Simulation summary

Cu<sub>2</sub>Ru<sub>3</sub> (space group #164) by DFT (PBEsol) → net spin moment 0.18 Bohr magnetons per atom
Li<sub>11</sub>Co<sub>2</sub> (space group #217) by DFT (PBEsol) (remark: not the ground state) → net spin moment 0.12 Bohr magnetons per atom
Ni<sub>2</sub>PtCo<sub>2</sub> (space group #166), under biaxial strain of -0.8% in the (0001) plane by DFT (PBEsol) → out-of-plane strain ε<sub>⊥</sub> for the (0001) orientation 0.483 %
Bi<sub>2</sub>MnTe<sub>4</sub>, 2D form, under an in-plane biaxial strain of +1.5% by DFT (PBEsol) → EA 4.19 eV
Ti<sub>2</sub>LaCsS<sub>6</sub> (space group #187), under an applied pressure of 3 GPa by DFT (PBEsol) → density of states N(E) averaged over approximately E<sub>F</sub> ± 0.2 eV 0.287 states/eV per atom
clinoenstatite-type MgGeO<sub>3</sub> by rigid-ion Morse (force field) → volume 11.6 A^3/atom [experiment: volume 10.88 Å³/atom (293 K, diffraction)]
AlCuPtRh (space group #216), under an applied pressure of 9 GPa by DFT (PBEsol) → volume 13.2 A^3/atom
SiH (space group P-3m1) by PET-MAD-S 1.6+D3(BJ) (machine-learned potential) → lowest Γ-point phonon frequency excluding acoustic modes (imaginary reported as negative) 397.5 cm^-1
PbSiGe2 (space group P3m1), at 4.5 GPa by DFT (PBE) → cell parameter a 4.092 angstrom, c-axis length 6.915 angstrom, calculated density 6.302 g cm⁻³, ⟨d<sub>NN</sub>⟩ 2.463 angstrom, shortest Ge–X distance (X in the first shell) 2.383 angstrom, longest Ge bond length in the first coordination shell 2.696 angstrom
Al<sub>2</sub>GaInN<sub>4</sub> (space group #6) by r2SCAN meta-GGA → volume 11.8 A^3/atom
Hf4Zr2CS5 (space group Cm) by rSCAN → calculated VBM–CBM gap 0.00 eV
AlInP<sub>2</sub> (space group #115), under uniaxial strain of -1% in the [001] direction by revPBE+D3(BJ) → volume 22.2 A^3/atom
Ga<sub>2</sub>AsSb (space group #156) by WC → volume 26.2 A^3/atom
NbTaZrN<sub>3</sub> (space group #44), under uniaxial strain of +0.5% in the [100] direction by PET-OMat-S (machine-learned potential) → strain energy per atom 0.197 meV/atom, axial stress under uniaxial loading (tensile positive) 1.171 GPa
Sn<sub>2</sub>Cu<sub>3</sub>Ni<sub>3</sub> (space group #25), under uniaxial strain of -0.5% in the [001] direction by DFT (PBEsol) → longest Ni bond length in the first coordination shell 2.758 angstrom, average lateral strain 0.186 %
Sn<sub>4</sub>Ag<sub>2</sub>HfCa (space group #123) by DFT (PBEsol) → volume 21.9 A^3/atom